Simulation summary

[DFT-r2SCAN] mercury oxide (HgO) (P63mc) (remark: doubtful: two programs disagree under PBEsol): mean distance to the nearest neighbour = 2.231 Å, lattice constant c = 11.27 Å
[MS1] Mo3CAs (Cmcm), +1.5% (001) biaxial strain, out-of-plane dimension fixed: density of states within about 0.2 eV of the Fermi level = 0.759 states/eV per atom
[DFT-HSE06] Cu4Zn2SiGeSe6Te2 (Pm), +1.8% shear strain between [010] and [100]: calculated smallest direct gap = 0.892 eV, energy relative to the unstrained cell = 0.784 meV/atom, shear stress = 0.599 GPa
[SevenNet-l3i5 (machine-learned potential)] lead niobium oxide (Pb4Nb2O9) (P63/m): bulk modulus = 81 GPa
[DFT (LDA)] CaGeO3 wollastonite (P-1), +2.4% equibiaxial strain in (001): calculated band gap = 3.27 eV
[DFT-PBEsol] Ac2Y4O8IBr (I4/mmm), keeping the Ac2La4O8IBr lattice: mean electron mass = 0.36 electron masses
[DFT-PBEsol] Ga4P2AsSb (P3m1), -1.5% equibiaxial strain in (0001): energy relative to the unstrained cell = 5.646 meV/atom, mean in-plane stress, positive in tension = -2.585 GPa
[rigid-ion Morse (force field)] strontium aluminum tin oxide (SrAl2SnO6) (P4/mmm): shear modulus (Hill average) = 72.53 GPa, Young's modulus (Hill average) = 193.7 GPa, elastic constant C11 = 238.9 GPa, elastic constant C12 = 206.3 GPa, elastic constant C13 = 137.7 GPa, elastic constant C33 = 320.4 GPa
[DFT-HSE06] NaIF6 (R-3m) (remark: doubtful): mean electron mass = 2.59 electron masses
[DFT-PBEsol] cobalt nickel vanadium phosphide (CoNiV2P4) (P-3m1): volume = 12.4 Å³ per atom
[DFT-r2SCAN] Ga2AlBP3Sb (P3m1), -0.75% equibiaxial strain in (0001): strain normal to the (0001) plane = 0.318 %
[DFT-PBEsol] intermetallic Ag3CuAl4 (Pmmm): volume = 15.5 Å³ per atom
[MACE-MPA-0 (machine-learned potential)] NaO4Cl (P42/nmc): energy of formation = -0.70 eV per atom [experiment: NaO4Cl (Cmcm): formation enthalpy = -383 kJ/mol (298 K)]
[DFT-PBEsol] Ag2CdSiS2Se2 (C2), +0.8% biaxial strain in the (001) plane: calculated smallest direct gap = 0.696 eV
[MACE-MPA-0 (machine-learned potential)] B1 CdO, uniaxial strain ε = -1.5% along [001]: volume = 13.5 Å³ per atom [experiment: unstrained CdO (Fm-3m): volume = 12.95 Å³/atom (diffraction)]
[DFT-HSE06] Ti3Fe (P63/mmc): density of states within about 0.2 eV of the Fermi level = 0.809 states/eV per atom
[DFT-PBEsol] intermetallic V2CrFe (Fm-3m) (remark: doubtful): mean Fermi velocity = 2.770 10⁵ m/s
[DFT (LDA)] Pb3HgS2Se2 (R3m) (remark: doubtful: it includes the strain energy of another functional's geometry): energy of formation = -0.31 eV per atom
[DFT-PBEsol] Ga2Se3 (R-3): calculated band gap = 0.00 eV [experiment: Ga2Se3 (β, Cc): band gap = 1.96 eV (300 K, indirect, electroabsorption)]
[PET-MAD-S 1.6 (machine-learned potential)] Hg3Zn3S2Se4 (P3m1): volume = 25.0 Å³ per atom
[DFT-r2SCAN] Ni5Ag3In4 (P3m1), +3% uniaxial strain along [11-20]: lattice constant a = 4.355 Å, lattice constant c = 11.07 Å, density = 9.605 g/cm³, mean distance to the nearest neighbour = 2.633 Å, shortest distance from Ag to its first shell of neighbours = 2.624 Å, longest distance from Ag to its first shell of neighbours = 3.343 Å
[optB86b-vdW] titanium niobium carbide (TiNb4C4) (I4/m), under uniaxial strain of +2% in the [110] direction, other dimensions fixed: density of states within about 0.2 eV of the Fermi level = 0.488 states/eV per atom
[MACE-MPA-0 (machine-learned potential)] lithium aluminum lead oxide (LiAlPb2O6) (P-31m): shear modulus (Hill average) = 61.07 GPa, Young's modulus (Hill average) = 158.9 GPa, elastic constant C11 = 243.7 GPa, elastic constant C12 = 115.7 GPa, elastic constant C13 = 64.10 GPa, elastic constant C33 = 228.1 GPa
[DFT (LDA)] ReSSe (Pm) (remark: doubtful: it includes the strain energy of another functional's geometry): energy of formation = -0.40 eV per atom